| crystal | symmetry | case | method | remark | result | experimental value |
|---|---|---|---|---|---|---|
| sphalerite (ZnS) | - | +2% biaxial strain in the (001) plane, other dimensions held | PET-OMAD-S (machine-learned potential) | - | energy relative to the unstrained cell 7.569 meV/atom; mean in-plane stress, positive in tension 3.027 GPa | - |
| β-Ge$_{3}$N$_{4}$ | P6$_{3}$/m, no. 176 | - | MS2 | - | calculated smallest direct gap 2.381 eV | - |
| diamond (C) | - | at 4 GPa | PBE0 | - | calculated smallest direct gap 7.866 eV | C (diamond, Fd-3m) at ambient pressure: smallest direct gap 7.0 eV (approximate, optical spectrum threshold) |
| trigonal Hg$_{3}$Se$_{2}$Te | P-3m1, no. 164 | - | MS2 | doubtful | density of states within about 0.2 eV of the Fermi level 0.455 states/eV per atom | - |
| GeSi2 | Imma | at 6 GPa | Tersoff (force field) | without LO-TO splitting | highest zone-center phonon frequency 575 cm⁻¹ | - |
| cubic Sb | Fm-3m, no. 225 | - | PBEsol+D3 | - | volume 25.4 Å³ per atom | volume 24.49 Å³/atom (diffraction) |
| rhombohedral ScBi$_{2}$SbTe$_{6}$ | R3m, no. 160 | - | PBE+D3(BJ) | doubtful | mean electron effective mass 0.35 electron masses | - |
| monoclinic HfNbNO$_{3}$ | P2$_{1}$, no. 4 | - | HSE06 | - | calculated band gap 3.80 eV | - |
| rhombohedral Hg$_{2}$Zn$_{5}$S$_{6}$Se | R3m, no. 160 | - | LDA | - | volume 20.7 Å³ per atom | - |
| monoclinic ordered Ge$_{0.25}$Si$_{0.75}$O$_{2}$ | C2/m, no. 12 | -2.4% biaxial strain in the (001) plane | SevenNet-0 (machine-learned potential) | - | volume 8.2 Å³ per atom | - |
| trigonal LaAlInN$_{3}$ | P3m1, no. 156 | - | LDA | - | calculated smallest direct gap 0.634 eV | - |
| tetragonal TlCu$_{4}$S$_{3}$ | P4/mmm, no. 123 | - | r²SCAN | - | density 6.592 g/cm³; mean distance to the nearest neighbour 2.443 Å; lattice constant a 3.854 Å; lattice constant c 9.409 Å; mean distance from the Tl site to its 20 nearest neighbours 3.614 Å | a = 3.894 Å (300 K, powder X-ray diffraction) |